cubic K2VNbO6 (potassium vanadium niobium oxide) [Fm-3m] by DFT (r2SCAN) → crystallographic density D_x 4.475 g cm⁻³, average distance from each atom to its closest neighbor 2.077 Å, cell parameter a 7.787 Å, ⟨d⟩ from the K site to its 12 NNs 2.753 Å
antifluorite Li2Se [Fm-3m] by DFT (r2SCAN) → crystallographic density D_x 2.892 g cm⁻³, average distance from each atom to its closest neighbor 2.587 Å, cell parameter a 5.974 Å, ⟨d⟩ from the Li site to its 4 NNs 2.587 Å [observed: density = 2.91 g/cm³, a = 6.01 Å (cF12)]
Hg3Bi2 [P-3m1] by DFT-PBE → crystallographic density D_x 11.12 g cm⁻³, average distance from each atom to its closest neighbor 3.127 Å, cell parameter a 4.659 Å, length of lattice vector c 8.101 Å, mean radius of the first coordination shell around the mercury site 3.138 Å
hexagonal InPbAsI2 [P-6m2] by rVV10 → crystallographic density D_x 5.114 g cm⁻³, average distance from each atom to its closest neighbor 3.015 Å, cell parameter a 4.449 Å, length of lattice vector c 12.32 Å, ⟨d⟩ from the In site to its 3 NNs 2.569 Å
rhombohedral Al-Ag compound AlAg [R-3m] by DFT-PBE → crystallographic density D_x 6.599 g cm⁻³, average distance from each atom to its closest neighbor 2.811 Å, cell parameter a 2.964 Å, length of lattice vector c 13.38 Å, shortest interatomic distance involving Ag 2.811 Å
CdSn2O5 [Cmcm] by DFT-PBE → crystallographic density D_x 6.062 g cm⁻³, average distance from each atom to its closest neighbor 2.080 Å, cell parameter a 3.986 Å, cell parameter along the b axis 10.88 Å, length of lattice vector c 10.86 Å, ⟨d⟩ from the Cd site to its 6 NNs 2.331 Å
tetragonal TiNbO4 (titanium niobium oxide) [I-4m2] by DFT-PBE → crystallographic density D_x 4.511 g cm⁻³, average distance from each atom to its closest neighbor 2.006 Å, cell parameter a 3.925 Å, length of lattice vector c 9.788 Å, shortest interatomic distance involving Nb 2.005 Å
tetragonal bilayer strontium ruthenate [I4/mmm] by DFT-PBEsol → crystallographic density D_x 6.202 g cm⁻³, average distance from each atom to its closest neighbor 2.107 Å, cell parameter a 3.899 Å, length of lattice vector c 20.32 Å, ⟨d⟩ from the Ru site to its 6 NNs 1.965 Å [observed: a = 3.887, c = 20.732 Å (295 K, powder X-ray diffraction)]
tetragonal Ag2Cu2PBr [P4mm] by DFT (LDA) → crystallographic density D_x 7.264 g cm⁻³, average distance from each atom to its closest neighbor 2.442 Å, cell parameter a 3.719 Å, length of lattice vector c 7.499 Å, mean radius of the first coordination shell around the bromine site 2.586 Å
monoclinic Pt4GeSi [C2/m] by DFT-PBE → crystallographic density D_x 15.17 g cm⁻³, average distance from each atom to its closest neighbor 2.455 Å, cell parameter a 15.20 Å, cell parameter along the b axis 4.047 Å, length of lattice vector c 7.085 Å, lattice angle β of the conventional cell 117.7 degrees
S [C2/m] by DFT-PBEsol → crystallographic density D_x 3.162 g cm⁻³, average distance from each atom to its closest neighbor 2.366 Å, cell parameter a 6.238 Å, cell parameter along the b axis 3.447 Å, length of lattice vector c 4.704 Å, lattice angle β of the conventional cell 93.20 degrees [observed: S (rhombic α, Fddd): density = 2.07 g/cm³ (293 K)]
cubic Na2CdSi (sodium cadmium silicide) [F-43m] by DFT-PBE → crystallographic density D_x 3.664 g cm⁻³, average distance from each atom to its closest neighbor 3.017 Å, cell parameter a 6.966 Å, ⟨d⟩ from the Si site to its 8 NNs 3.017 Å
tetragonal Sn2CGe [P-4m2] by DFT-PBEsol → crystallographic density D_x 6.219 g cm⁻³, average distance from each atom to its closest neighbor 2.376 Å, cell parameter a 3.933 Å, length of lattice vector c 11.12 Å, mean radius of the first coordination shell around the tin site 2.366 Å
rhombohedral In2GaAuSb4 (indium gallium gold antimonide) [R3m] by DFT-PBE → crystallographic density D_x 6.159 g cm⁻³, average distance from each atom to its closest neighbor 2.747 Å, cell parameter a 4.508 Å, length of lattice vector c 45.20 Å, ⟨d⟩ from the Au site to its 4 NNs 2.725 Å
YScAuGa [F-43m] by DFT-PBEsol → crystallographic density D_x 8.045 g cm⁻³, average distance from each atom to its closest neighbor 2.994 Å, cell parameter a 6.915 Å, ⟨d⟩ from the Y site to its 8 NNs 2.994 Å
zinc-blende boron arsenide by DFT (r2SCAN) → crystallographic density D_x 5.192 g cm⁻³, average distance from each atom to its closest neighbor 2.073 Å, cell parameter a 4.787 Å, ⟨d⟩ from the As site to its 4 NNs 2.073 Å [observed: density = 5.22 g/cm³, a = 4.777 Å (cubic, 298 K)]
NaCoO2 [C2/m] by DFT-PBE → crystallographic density D_x 4.472 g cm⁻³, average distance from each atom to its closest neighbor 2.003 Å, cell parameter a 5.667 Å, cell parameter along the b axis 2.842 Å, length of lattice vector c 5.739 Å, lattice angle β of the conventional cell 113.8 degrees
AlVS4 [I-4] by DFT-PBEsol → crystallographic density D_x 2.573 g cm⁻³, average distance from each atom to its closest neighbor 2.167 Å, cell parameter a 5.250 Å, length of lattice vector c 9.655 Å, ⟨d⟩ from the S site to its 2 NNs 2.207 Å
cubic rhenium trioxide, R-3c starting geometry by DFT-PBEsol → crystallographic density D_x 7.413 g cm⁻³, average distance from each atom to its closest neighbor 1.872 Å, cell parameter a 3.744 Å, shortest interatomic distance involving Re 1.872 Å [observed: density = 7.38 g/cm³ (D0_9), a = 3.75 Å (cubic DO9 perovskite-like, 12 K, neutron powder diffraction)]
Heusler LiNi2Sn by DFT-PBEsol → crystallographic density D_x 7.791 g cm⁻³, average distance from each atom to its closest neighbor 2.562 Å, cell parameter a 5.917 Å, ⟨d⟩ from the Ni site to its 8 NNs 2.562 Å [observed: a = 5.963 Å (diffraction)]
monoclinic Cs4N3Cl3 [Cm] by DFT-PBEsol → crystallographic density D_x 3.152 g cm⁻³, average distance from each atom to its closest neighbor 2.644 Å, cell parameter a 9.095 Å, cell parameter along the b axis 8.820 Å, length of lattice vector c 9.228 Å, lattice angle β of the conventional cell 104.5 degrees
trigonal Sn2Ge5C [P3m1] by DFT-PBEsol → crystallographic density D_x 5.587 g cm⁻³, average distance from each atom to its closest neighbor 2.382 Å, cell parameter a 3.976 Å, length of lattice vector c 13.30 Å, ⟨d⟩ from the C site to its 4 NNs 2.308 Å
A15 Ti3Sb, -2.4% axial strain in the [001] direction by DFT-PBE → crystallographic density D_x 6.269 g cm⁻³, average distance from each atom to its closest neighbor 2.650 Å, shortest Sb nearest-neighbour distance 2.873 Å, longest Sb–neighbour distance in the first coordination sphere 2.929 Å, average transverse strain 0.706 %
monoclinic ZrHfCN [Cm] by DFT (r2SCAN) → crystallographic density D_x 10.01 g cm⁻³, average distance from each atom to its closest neighbor 2.289 Å, cell parameter a 10.82 Å, cell parameter along the b axis 3.261 Å, length of lattice vector c 5.650 Å, lattice angle β of the conventional cell 100.0 degrees